crystal	symmetry	system	functional	volume [Å³ per atom]	measured
A15 Mo3Sn	Pm-3n, #223	-	LDA	16	-
LaPtIrGe2	I-4m2, #119	-	PBEsol	18	-
ZnPtNi2N	P4/mmm, #123	-	HSE06	11	-
TiMoN	P4/nmm, #129	-	MS-B86bl	12	-
wurtzite BeTe	-	-0.75% biaxial strain in the (11-20) plane	GFN1-xTB (tight binding)	21	-
ReAg8	I4/mmm, #139	-	HSEsol	17	-
B2 PdIn	-	-	LAK	19	-
GaAl3SbAs3	P3m1, #156	-	PBEsol	24	-
BaSrAuBi	F-43m, #216	-	LDA	31	-
CsKNb2O6	R3m, #160	-	MACE-MPA-0 (machine-learned potential)	15	-
MgZn3O4	Amm2, #38	-	PET-OMat-S (machine-learned potential)	13	-
WSi2	Fmmm	-	PBEsol	13	WSi2 (I4/mmm): volume = 13.48 Å³/atom (diffraction)
Rh3Ir	Pm-3m, #221	+3% uniaxial strain along [001]	optB88-vdW	14	-
TiPd3	I4/mmm, #139	-	EAM (force field)	16	TiPd3 (Pm-3m): volume = 13.94 Å³/atom (diffraction)
NiPt5Cu4Ga2	C2/m, #12	at 4 GPa	MACE-MPA-0 (machine-learned potential)	13	-
AgAsO3	R-3, #148	-	r2SCAN	12	AgAsO3 (Pca21): volume = 13.57 Å³/atom (diffraction)